Simulation summary

Hf2PdAs4 (P-4m2, #115), strained +1.5% in shear between [110] and [001] | DFT (r2SCAN) | average nearest-neighbor distance ⟨dNN⟩ 2.609 angstrom | shortest Pd–X distance (X in the first shell) 2.464 angstrom | maximum first-shell Pd–neighbour separation r_max 2.471 angstrom
FeCo (Pnma, #62) | LDA+SOC | calculated E_gap 0.00 eV; vs experiment: FeCo (phase not stated): band gap 0 eV (metallic, no gap)
Pt5ZnP (P4/mmm, #123), at a pressure of 2.5 GPa | DFT (r2SCAN) | cell volume per atom 14.9 Å3/atom
delafossite AgScO2 | B3LYP | K0 126 GPa
Ba2MoWO8 (I-4, #82) | TPSS (remark: doubtful) | electron effective mass m* 2.11 m0
CdTe (P63/mmc, #194), at a pressure of 4 GPa | DFT (r2SCAN) | average Fermi velocity 2.697 10⁵ m/s
Ag2HgSnSe4 (Pmn21, #31) | SOGGA | cell volume per atom 27.0 Å3/atom; vs experiment: volume 27.13 Å³/atom (diffraction)
Mg2TiO4 (I4/mmm) | hybrid DFT (HSE06) | density ρ 3.468 g/cc | average nearest-neighbor distance ⟨dNN⟩ 1.893 angstrom | lattice constant a 3.790 angstrom | unit-cell edge length c 10.70 angstrom | mean distance between the Mg site and its first-shell neighbors 1.891 angstrom; vs experiment: Mg2TiO4 (Fd-3m): density 3.53 g/cm³ (298 K)